CaPbTi2O6 in Pmm2
functional: PBEsol
E$_f$: -2.83 eV/atom

Pb$_2$SnHfO$_6$ in P4/mmm, tetragonal, on the lattice of Pb2SnTiO6
functional: PBEsol
remark: doubtful
electron effective mass m*: 0.26 m0

fcc Co
functional: PBE
mean density of states in a window of roughly ±0.2 eV centred on E$_F$: 1.189 states/eV per atom
mean carrier speed at the Fermi energy: 3.695 10⁵ m/s
spin polarization P close to the Fermi level: -74.44 %
VRH shear modulus G: 101.1 GPa
modulus of elasticity (Hill average): 261.4 GPa
single-crystal elastic constant C11: 291.3 GPa
observed: Young's modulus 199.7 GPa (β (fcc), 298 K), C11 225 GPa (298 K); Co (ε, hexagonal, P63/mmc): shear modulus 76 GPa

Mn$_3$IrAl$_3$Sn in P-6m2, hexagonal, -1.6% biaxial strain in the (0001) plane
functional: LDA
remark: doubtful
mean density of states in a window of roughly ±0.2 eV centred on E$_F$: 0.752 states/eV per atom
spin polarization P close to the Fermi level: 29.50 %

CdCuS2 in R3m
functional: PET-OMat-S (machine-learned potential)
remark: without LO-TO splitting
maximum zone-center phonon frequency (no LO-TO splitting): 297 cm-1

WC-type NbN, +1.5% biaxial strain in the (0001) plane
functional: LDA
remark: without LO-TO splitting
maximum zone-center phonon frequency (no LO-TO splitting): 546 cm-1

Pt$_4$GeV in P-6m2, hexagonal, -2.4% biaxial strain in the (0001) plane
functional: LAK
calculated band-gap energy: 0.00 eV

B2 MgSc
functional: WC
mean density of states in a window of roughly ±0.4 eV centred on E$_F$: 1.136 states/eV per atom